rMGGAC run on KHBr2 in C2/c, in the KHI2 lattice finished: calculated minimum vertical band gap = 5.920 eV
hybrid DFT (HSE06) run on anatase (TiO2), +4.5% shear deformation between [100] and [001] finished: calculated minimum vertical band gap = 3.991 eV [measured: unstrained TiO2 (anatase, I41/amd): smallest direct gap 3.5 eV]
LAK run on BaZrO3 in R-3c finished: calculated minimum vertical band gap = 3.920 eV [measured: BaZrO3 (cubic perovskite, Pm-3m): smallest direct gap 4.86 eV (UV-visible transmittance)]
hybrid DFT (HSE06) run on MgCd2PClI2 in Pm finished: calculated minimum vertical band gap = 2.369 eV
DD-r2SCANH run on ZnS in R3m, +4.5% (0001) biaxial strain finished: calculated minimum vertical band gap = 3.379 eV [measured: unstrained ZnS (sphalerite, F-43m): band gap 3.54 eV (298 K)]
DFT (PBEsol) run on Sc2C3N6 in R-3c finished: calculated minimum vertical band gap = 3.309 eV
hybrid DFT (HSE06) run on ordered Cd0.5Zn0.5S in P-4m2, +1.6% uniaxial strain parallel to [001] finished: calculated minimum vertical band gap = 2.331 eV
LDA (VWN) run on Cs2MgH4 in I4/mmm, (100) plane strained biaxially by +2.4%, remaining dimensions unchanged finished: calculated minimum vertical band gap = 2.801 eV
optB88-vdW run on Cs2PdH4 in P42/mnm, +1.2% uniaxial strain parallel to [001] finished: calculated minimum vertical band gap = 3.037 eV
r2SCAN0 run on GaAl3PAs3 in Cm finished: calculated minimum vertical band gap = 3.355 eV
HSE06+D3 run on PbCl4 in I-42m, at 3 GPa finished: calculated minimum vertical band gap = 2.872 eV
B3LYP run on ScGa3Al2N6 in P-4m2 finished: calculated minimum vertical band gap = 4.232 eV
CAM-B3LYP run on RbIrS2 in R-3m finished: calculated minimum vertical band gap = 5.438 eV
DD-PBE0 run on Ga3AlPAs3 in Amm2, (001) plane strained biaxially by +1.5%, remaining dimensions unchanged finished: calculated minimum vertical band gap = 1.215 eV
DFT (LDA) run on NaZnAsO4 in I-4, +1% uniaxial strain parallel to [100] finished: calculated minimum vertical band gap = 3.215 eV
DFT (LDA) run on CsAg2YCl6 in R-3 finished: calculated minimum vertical band gap = 2.965 eV